Crystal  Space group  Theory  Eg (r2SCAN+SOC) [eV]  experiment
C7H6Cl2N2S  P-1  r²SCAN+SOC  3.38  -
Cu2InAlSe4  I-42m  r²SCAN+SOC  0.40  -
Ag(C4H4N2)(NO2)  C2/c  r²SCAN+SOC  1.69  -
C6H10CdN4O8S2  P21/c  r²SCAN+SOC  4.98  -
AcScUO6  P-31c  r²SCAN+SOC  2.15  -
BaMgSnTe3  P21/m  r²SCAN+SOC  1.72  -
Cu2ZnSiTe2Se2  C2  r²SCAN+SOC  0.62  -
Ca3Al3NbSi2O14  P321  r²SCAN+SOC  4.46  -
PtN2Se2  C2/m  r²SCAN+SOC  1.42  -
Cu3AuS2  P1  r²SCAN+SOC  0.50  -
CaYCuTeS2  Cmcm  r²SCAN+SOC  0.78  -
Ag3SbSe2S2  C2  r²SCAN+SOC  0.55  -
K3BiSe3  P213  r²SCAN+SOC  2.03  -
TlHCl4  C2/c  r²SCAN+SOC  2.69  -
Sr3SiCl2  Immm  r²SCAN+SOC  0.10  -
Ba2CuScO4  P4/mmm  r²SCAN+SOC  2.32  -
C9H9NO4  P-1  r²SCAN+SOC  2.65  -
Ca8As5Cl  I-4  r²SCAN+SOC  1.71  -
Na2UHfN4  P2/m  r²SCAN+SOC  0.83  -
wurtzite BAs  P63mc  r²SCAN+SOC  1.26  BAs (cubic (zinc blende), F-43m): band gap 1.82 eV (single crystal, 300 K, UV-visible absorption)
Rb2S2  P-62m  r²SCAN+SOC  1.87  -
RbC10  Im-3  r²SCAN+SOC  0.71  -
Ba2SrTe3  P-3m1  r²SCAN+SOC  1.71  -
CsTl3Cl4  Cmmm  r²SCAN+SOC  2.84  -
KTl2VO4  Pmn21  r²SCAN+SOC  2.15  -
KIrS2  R-3m  r²SCAN+SOC  1.52  -
Zn2AuGaTe4  I-42m  r²SCAN+SOC  0.64  -
Rb5IBr4  Immm  r²SCAN+SOC  4.31  -
Ag2ZrF6  P42/mnm  r²SCAN+SOC  2.75  -
bismuth oxyselenide  I4/mmm  r²SCAN+SOC  0.58  -
La2ZnPdO6  P21/c  r²SCAN+SOC  1.65  -
germanium(IV) chloride  P21/c  r²SCAN+SOC  4.63  -